Computed values

* Au2GaAlS4 [I-4], at 6 GPa: PBE ΔV/V -6.837 %
* AgBa2Sb [Fm-3m, cubic], ε_biax = +1% in the (110) plane: LDA (remark: without LO-TO splitting) highest optical phonon frequency at Γ 101 cm-1
* ordered Sn0.75Ge0.25O2 [I-42m, tetragonal]: PBE density ρ 6.840 g/cm3, ⟨d_NN⟩ 1.947 Å, a-axis length 4.991 Å, lattice parameter c 10.85 Å
* Sn7C [P-43m]: GFN1-xTB (tight binding) (remark: without LO-TO splitting) highest optical phonon frequency at Γ 484 cm-1
* SnNi2Ho2 [P4/mbm, tetragonal]: PBE a-axis length 7.334 Å, lattice parameter c 3.633 Å; vs experiment: a = 7.293 Å (X-ray diffraction)
* Eu3Sr2Ge10 [P-3m1, trigonal]: PBE+U mean atomic volume 25.5 Å^3/atom
* CoNi3Si4 [Pm], -1.5% biaxial strain in the (010) plane: PBEsol a-axis length 5.081 Å, lattice constant b 3.307 Å, lattice parameter c 5.554 Å, density ρ 6.181 g/cm3, ⟨d_NN⟩ 2.254 Å, d_min(Co–first shell) 2.239 Å
* NiSr2TeO6 [I4/m, tetragonal]: r²SCAN (remark: not the ground state) mean atomic volume 12.4 Å^3/atom; vs experiment: NiSr2TeO6 (C2/m): volume = 12.33 Å³/atom (diffraction)
* Ti4FeMnO8 [F-43m, cubic], ε_biax = -1% in the (001) plane: SevenNet-0 (machine-learned potential) strain-induced change in total energy 0.726 meV atom⁻¹, avg. in-plane stress (+ = tension) -1.050 GPa
* InBN2 [P-6m2, hexagonal]: LDA mean atomic volume 13.7 Å^3/atom
* ordered In0.5Ga0.5S [P4/mmm, tetragonal]: MACE-MPA-0 (machine-learned potential) (remark: without LO-TO splitting) highest optical phonon frequency at Γ 228 cm-1
* SrCaO2 [R-3m]: r²SCAN lowest optical phonon frequency at Γ (imaginary shown as negative) 140.1 cm-1
* ordered Ge0.5Si0.5O2 [Cmmm, orthorhombic], ε_biax = +1.6% in the (001) plane: PBE mean atomic volume 9.1 Å^3/atom
* NbW3S7Se [P3m1], -0.8% uniaxial strain along [11-20]: rev-vdW-DF2 mean atomic volume 18.5 Å^3/atom
* ZnAuMn2 [P4/mmm, tetragonal], uniaxially strained by +1% along [110]: PBEsol density of states within about 0.4 eV of the Fermi energy 0.668 states/eV per atom, maximum local spin moment 3.338 μ_B, strain-induced change in total energy 0.578 meV atom⁻¹, uniaxial stress (tension positive) 1.278 GPa
* ZrSiC2 [P3m1, trigonal], ε_biax = +0.8% in the (0001) plane: r²SCAN strain component in the direction normal to (0001) -0.394 %
* ordered Hf0.5Zr0.5Si2 [P2/c, monoclinic]: PBE density of states within about 0.4 eV of the Fermi energy 0.333 states/eV per atom
* ordered Sc0.2Ga0.4Al0.4N [R3m, rhombohedral]: MS2 m_h* (harmonic average over directions) 0.655 m_0
* cubic mercury(II) telluride [F-43m, cubic]: PBEsol mean atomic volume 34.8 Å^3/atom; vs experiment: volume = 34.01 Å³/atom (diffraction)
* orthorhombic sodium metatantalate [Pnma, orthorhombic], uniaxially strained by -1% along [001]: HSE06@PBE calculated lowest direct band-gap energy E_dir 4.422 eV; vs experiment: unstrained NaTaO3 (perovskite, Pnma): band gap = 4.0 eV (approximate)
* AlZnTi6C2 [P4/mmm, tetragonal]: MACE-MPA-0 (machine-learned potential) elastic stiffness constant C44 71.35 GPa
* GaAlSc4N6 [C2/m, monoclinic], +2.4% equibiaxial strain in (001), other strain components zero: PET-OMat-S (machine-learned potential) strain-induced change in total energy 18.72 meV atom⁻¹, avg. in-plane stress (+ = tension) 10.96 GPa
* MgSnO2, 2D sheet: PBE+D3 (remark: doubtful: it includes the strain energy of another functional's geometry) formation enthalpy -1.70 eV/atom
* TiSiO4 (titanium orthosilicate) [P-6m2, hexagonal]: LDA calculated lowest direct band-gap energy E_dir 4.049 eV